First-principles data

Calculations on Ga4SeS3 in P3m1 (-0.75% biaxial strain in the (0001) plane) with PBE+D3(BJ) yield a lattice constant a of 3.621 Å, a length of lattice vector c of 15.64 Å, a theoretical density of 4.244 g/cm³, a ⟨d<sub>NN</sub>⟩ of 2.380 Å, a shortest bond length from S to its first coordination sphere of 2.358 Å and a distance from sulfur to the furthest atom in its first coordination sphere of 2.361 Å. Calculations on Au1 Ge1 Ni2 Sr1 in P4/nmm with GGA-PBE yield a lattice constant a of 5.795 Å and a length of lattice vector c of 5.557 Å. With GGA-PBEsol, we obtain for ordered Ba<sub>0.5</sub>Sr<sub>0.5</sub>Hf<sub>0.5</sub>Zr<sub>0.5</sub>O<sub>3</sub> in P4/nmm a lattice constant a of 5.860 Å, a length of lattice vector c of 8.286 Å, a theoretical density of 6.895 g/cm³ and a ⟨d<sub>NN</sub>⟩ of 2.228 Å. Calculations on Sr3VCr2O9 in P63/mmc with PBE+U yield a lattice constant a of 5.539 Å and a length of lattice vector c of 13.65 Å. Calculations on O6 Pb2 Sn1 Zr1 in Pmm2 (-0.5% biaxial strain in the (001) plane) with GGA-PBE yield a lattice constant a of 4.128 Å, a unit-cell edge length b of 8.206 Å, a length of lattice vector c of 4.264 Å, a theoretical density of 8.282 g/cm³, a ⟨d<sub>NN</sub>⟩ of 2.137 Å and a shortest bond length from Zr to its first coordination sphere of 1.974 Å. With GGA-PBEsol, we obtain for ordered In<sub>0.5</sub>Al<sub>0.5</sub>Sb in Cm (-0.75% biaxial strain in the (010) plane) a lattice constant a of 16.50 Å, a unit-cell edge length b of 4.498 Å, a length of lattice vector c of 10.59 Å, a theoretical density of 5.077 g/cm³, a ⟨d<sub>NN</sub>⟩ of 2.696 Å and a shortest bond length from Al to its first coordination sphere of 2.637 Å. Calculations on ordered Ta<sub>0.5</sub>Nb<sub>0.5</sub>P in Imm2 (+1.5% uniaxial strain along [010]) with r²SCAN yield a lattice constant a of 3.307 Å, a unit-cell edge length b of 3.386 Å, a length of lattice vector c of 11.38 Å, a theoretical density of 8.752 g/cm³, a ⟨d<sub>NN</sub>⟩ of 2.534 Å and a shortest bond length from P to its first coordination sphere of 2.530 Å. Calculations on MnN in I-4m2 (-1.5% biaxial strain in the (001) plane) with GGA-PBE yield a lattice constant a of 2.989 Å, a length of lattice vector c of 4.411 Å, a theoretical density of 5.811 g/cm³, a ⟨d<sub>NN</sub>⟩ of 1.857 Å, a shortest bond length from Mn to its first coordination sphere of 1.857 Å and a distance from manganese to the furthest atom in its first coordination sphere of 1.857 Å. Calculations on ordered Hf<sub>0.5</sub>Zr<sub>0.5</sub>TiMoN<sub>3</sub> in Pm with r²SCAN yield a lattice constant a of 5.418 Å, a unit-cell edge length b of 3.068 Å, a length of lattice vector c of 7.646 Å, a theoretical density of 8.383 g/cm³, a ⟨d<sub>NN</sub>⟩ of 2.113 Å and a cell angle beta (conventional cell) of 91.20 degrees. With GGA-PBEsol, we obtain for Fe5Ni3 in C222 (-1% biaxial strain in the (001) plane) a lattice constant a of 4.879 Å, a unit-cell edge length b of 7.104 Å, a length of lattice vector c of 4.980 Å, a theoretical density of 8.761 g/cm³, a ⟨d<sub>NN</sub>⟩ of 2.440 Å and a shortest bond length from Ni to its first coordination sphere of 2.440 Å. With GGA-PBE, we obtain for bismuth in P4/nmm a lattice constant a of 4.636 Å, a length of lattice vector c of 3.266 Å, a theoretical density of 9.888 g/cm³ and a ⟨d<sub>NN</sub>⟩ of 3.266 Å. In the lab, Bi (native bismuth, R-3m) shows a density of 9.8 g/cm³. Calculations on B2 Fe1 Hf2 Rh5 in P4/mbm with GGA-PBE yield a lattice constant a of 9.115 Å and a length of lattice vector c of 3.236 Å. Calculations on ordered Ga<sub>0.75</sub>Al<sub>0.25</sub>P<sub>0.75</sub>Sb<sub>0.25</sub> in P3m1 with GGA-PBEsol yield a lattice constant a of 3.954 Å, a length of lattice vector c of 13.11 Å, a theoretical density of 4.217 g/cm³, a ⟨d<sub>NN</sub>⟩ of 2.396 Å, a shortest bond length from Sb to its first coordination sphere of 2.558 Å and a distance from antimony to the furthest atom in its first coordination sphere of 2.632 Å. Calculations on Cu1 Ni2 Sn1 in Amm2 with GGA-PBE yield a lattice constant a of 4.294 Å, a unit-cell edge length b of 5.360 Å, a length of lattice vector c of 9.350 Å, a theoretical density of 9.249 g/cm³, a ⟨d<sub>NN</sub>⟩ of 2.577 Å and a shortest bond length from Cu to its first coordination sphere of 2.483 Å. Calculations on GaAlAsBi in I212121 (+2% biaxial strain in the (001) plane) with r²SCAN yield a lattice constant a of 6.137 Å, a unit-cell edge length b of 6.143 Å, a length of lattice vector c of 11.70 Å, a theoretical density of 5.729 g/cm³, a ⟨d<sub>NN</sub>⟩ of 2.559 Å and a shortest bond length from Al to its first coordination sphere of 2.492 Å. Calculations on Re1 Te4 W1 in P-6m2 with rev-vdW-DF2 yield a lattice constant a of 3.592 Å, a length of lattice vector c of 13.76 Å, a theoretical density of 9.510 g/cm³ and a ⟨d<sub>NN</sub>⟩ of 2.721 Å. Calculations on MnFeNi2 in C2/m (+1% uniaxial strain along [100]) with GGA-PBE (remark: not the ground state) yield a lattice constant a of 8.488 Å, a unit-cell edge length b of 2.504 Å, a length of lattice vector c of 4.334 Å, a theoretical density of 8.359 g/cm³, a ⟨d<sub>NN</sub>⟩ of 2.499 Å and a shortest bond length from Mn to its first coordination sphere of 2.503 Å. With r²SCAN, we obtain for C3 Mo2 Si1 Zr2 in P6<sub>3</sub>mc (+1.5% uniaxial strain along [1-100]) a lattice constant a of 3.239 Å, a length of lattice vector c of 23.03 Å, a theoretical density of 7.023 g/cm³, a ⟨d<sub>NN</sub>⟩ of 2.261 Å, a shortest bond length from Mo to its first coordination sphere of 2.162 Å and a distance from molybdenum to the furthest atom in its first coordination sphere of 2.255 Å. With GGA-PBEsol, we obtain for Ag3 Ni3 Sn2 in Pmm2 a lattice constant a of 4.433 Å, a unit-cell edge length b of 5.670 Å, a length of lattice vector c of 4.849 Å, a theoretical density of 10.04 g/cm³, a ⟨d<sub>NN</sub>⟩ of 2.706 Å and a shortest bond length from Ni to its first coordination sphere of 2.647 Å. With GGA-PBE, we obtain for tetragonal K2SnBr6 in P4/mnc (+1.2% biaxial strain in the (001) plane) a lattice constant a of 7.641 Å, a length of lattice vector c of 11.08 Å, a theoretical density of 3.471 g/cm³, a ⟨d<sub>NN</sub>⟩ of 2.842 Å, a shortest bond length from Sn to its first coordination sphere of 2.653 Å and a distance from tin to the furthest atom in its first coordination sphere of 2.655 Å. Measurements on unstrained K2SnBr6 (phase not stated) find a density of 3.783 g/cm³. Calculations on Pt1 Si1 Ti1 in Pnma (+1% biaxial strain in the (001) plane) with GGA-PBEsol yield a lattice constant a of 6.365 Å, a unit-cell edge length b of 3.818 Å, a length of lattice vector c of 7.274 Å, a theoretical density of 10.19 g/cm³, a ⟨d<sub>NN</sub>⟩ of 2.463 Å and a shortest bond length from Ti to its first coordination sphere of 2.625 Å. In the lab, Pt1 Si1 Ti1 (Pnma) shows a = 6.335, b = 3.801, c = 7.336 Å (powder XRD, on the paper's own axes). With GGA-PBEsol, we obtain for Al1 Fe1 La2 O6 in P4/mmm a lattice constant a of 3.779 Å, a length of lattice vector c of 7.621 Å, a theoretical density of 6.969 g/cm³ and a ⟨d<sub>NN</sub>⟩ of 2.043 Å. With GGA-PBEsol, we obtain for CuFePt2F12 in P-1 (-0.75% uniaxial strain along [100]) a lattice constant a of 5.029 Å, a unit-cell edge length b of 5.449 Å, a length of lattice vector c of 8.764 Å, a theoretical density of 6.024 g/cm³, a ⟨d<sub>NN</sub>⟩ of 1.955 Å and a shortest bond length from Cu to its first coordination sphere of 2.016 Å. Calculations on ordered Ta<sub>0.375</sub>Nb<sub>0.625</sub>N in P3m1 with r²SCAN yield a lattice constant a of 2.948 Å, a length of lattice vector c of 23.05 Å, a theoretical density of 10.71 g/cm³, a ⟨d<sub>NN</sub>⟩ of 2.227 Å, a shortest bond length from Nb to its first coordination sphere of 2.227 Å and a distance from niobium to the furthest atom in its first coordination sphere of 2.239 Å.